First-principles data

- monoclinic Si<sub>3</sub>Ge<sub>3</sub>N<sub>8</sub> (space group Pm), ε<sub>biax</sub> = -0.75% in the (001) plane: DFT (PBEsol) average volume per atom 11.3 Å³ per atom
- Mg4SSeTe2 (space group P-42m), +1% biaxial strain in the (001) plane: SCAN average volume per atom 28.7 Å³ per atom
- GaAl2As3 (space group I-4m2): DFT (r2SCAN) average volume per atom 22.8 Å³ per atom
- orthorhombic BaPbZr<sub>2</sub>O<sub>6</sub> (space group Pmm2), ε<sub>biax</sub> = +1.5% in the (100) plane: DFT (PBEsol) average volume per atom 14.8 Å³ per atom
- orthorhombic Na<sub>2</sub>LiS<sub>3</sub> (space group Amm2), at 4.5 gigapascals: DFT (PBE) average volume per atom 18.7 Å³ per atom
- trigonal SnReS<sub>3</sub>Se (space group P3m1): optB88-vdW average volume per atom 21.6 Å³ per atom
- Hg3SnSe2Te2 (space group Pmmm): DFT (r2SCAN) average volume per atom 26.8 Å³ per atom
- tetragonal Sr<sub>2</sub>TiZrO<sub>6</sub> (space group P4/mmm), at 2 gigapascals: rigid-ion Morse (force field) average volume per atom 13.1 Å³ per atom
- orthorhombic La<sub>2</sub>NBr<sub>3</sub> (space group Ibam), at 3 gigapascals: DFT (PBEsol) average volume per atom 24.9 Å³ per atom
- monoclinic Bi<sub>2</sub>Sb<sub>2</sub>Se<sub>3</sub>Te<sub>3</sub> (space group Cm): PBE+D3(BJ) average volume per atom 29.9 Å³ per atom
- W2CuAl5 (space group P4/mmm), -0.8% biaxial strain in the (110) plane: PET-MAD-S 1.6 (machine-learned potential) average volume per atom 14.3 Å³ per atom
- cubic NiMn<sub>2</sub>S<sub>4</sub> (space group Fd-3m): SevenNet-l3i5 (machine-learned potential) average volume per atom 16.1 Å³ per atom
- monoclinic Sr<sub>2</sub>ZnWO<sub>6</sub>, [010] axis strained uniaxially by -1.5%: PET-MAD-S 1.6 (machine-learned potential) average volume per atom 12.4 Å³ per atom; vs expt.: unstrained Sr2ZnWO6 (P21/c): volume = 12.52 Å³/atom (diffraction)
- monoclinic B<sub>6</sub>P<sub>3</sub>AsSb<sub>2</sub> (space group Pm): DFT (PBEsol) average volume per atom 13.9 Å³ per atom
- rhombohedral In<sub>5</sub>Sb<sub>4</sub>Bi (space group R3m): PET-OMat-S+D3(BJ) (machine-learned potential) average volume per atom 35.8 Å³ per atom
- monoclinic GeSn<sub>3</sub>Si<sub>2</sub>N<sub>8</sub> (space group C2): SevenNet-l3i5 (machine-learned potential) average volume per atom 12.9 Å³ per atom
- trigonal W<sub>2</sub>Se<sub>3</sub>Te (space group P3m1): PBE+D3(BJ) average volume per atom 20.9 Å³ per atom
- HfN (space group P63/mmc): WC average volume per atom 11.4 Å³ per atom; vs expt.: HfN (Fm-3m): volume = 11.53 Å³/atom (diffraction)
- orthorhombic ZrSnSe<sub>4</sub> (space group Imma): DFT (PBEsol) average volume per atom 26.6 Å³ per atom
- orthorhombic Hg<sub>2</sub>ZnTe<sub>3</sub> (space group Imm2): DFT (PBE) average volume per atom 34.2 Å³ per atom
- WMoN2 (space group Pmm2), -2% uniaxial strain along [100]: PET-OMat-S (machine-learned potential) average volume per atom 10.2 Å³ per atom
- BaAu4Bi2 (space group R-3m), -2% biaxial strain in the (0001) plane: PET-MAD-S 1.6 (machine-learned potential) (remark: doubtful: it relaxed to a cell whose proportions differ from the given one's by over 8%) average volume per atom 25.7 Å³ per atom
- tetragonal GeSi<sub>3</sub> (space group P-4m2), ε<sub>biax</sub> = +3% in the (100) plane: Tersoff (force field) average volume per atom 21.5 Å³ per atom
- cubic ZrOS, ε<sub>biax</sub> = +1.5% in the (001) plane: DFT (PBEsol) average volume per atom 15.5 Å³ per atom; vs expt.: unstrained ZrOS (P213): volume = 15.40 Å³/atom (diffraction)